When MnFeGa2F10 [C2/m] is calculated with PBE+U, the maximum spin magnetic moment on a single atom is 4.702 μB.
We ran HSE06 on a (11-20) film of NaCrSe2 (about 8 Å thick (on the ordered crystal's own axes), with Hg for the outermost Na) and found that its maximum spin magnetic moment on a single atom is 3.288 μB.
When Hf2TiCo3Ge2Si [Pm] is calculated with RPBE (remark: doubtful), the maximum spin magnetic moment on a single atom is 0.277 μB.
We ran vdW-DF-cx on MnCr2O4 [I4_1md] and found that its maximum spin magnetic moment on a single atom is 4.240 μB.
We ran PBE on Hf2ZrMoO8 [Amm2] and found that its maximum spin magnetic moment on a single atom is 1.698 μB.
We ran PBE on MnHgSe2 [Cm] and found that its maximum spin magnetic moment on a single atom is 4.103 μB.
When ReW3S6Se2 [P3m1] is calculated with PBE, the maximum spin magnetic moment on a single atom is 0.000 μB and the spin polarisation near the Fermi level is 20.37 %.
We ran HSE06 on the (001) surface of alpha-Sr2VO4 [I4/mmm] (6.3 Å film) and found that its maximum spin magnetic moment on a single atom is 0.806 μB.
When Na2Li4MnCl8 [I4/mmm] is calculated with r²SCAN+rVV10, the maximum spin magnetic moment on a single atom is 4.441 μB and the alloy formation enthalpy from the Fm-3m parent compounds Na6MnCl8 and Li6MnCl8 is 24.48 meV per atom.
We ran RPBE on a sheet of HfTiV2O8 and found that its maximum spin magnetic moment on a single atom is 1.010 μB.
We ran HSE06 on MnHgSeTe [P3m1] (remark: not the ground state) and found that its maximum spin magnetic moment on a single atom is 4.463 μB.
When MnBi2Te4 [R-3m] is calculated with AM05 (remark: not the ground state), the maximum spin magnetic moment on a single atom is 4.147 μB. Experiment gives it an ordered moment of 4.04 μB (for Mn, 10 K, neutron powder diffraction).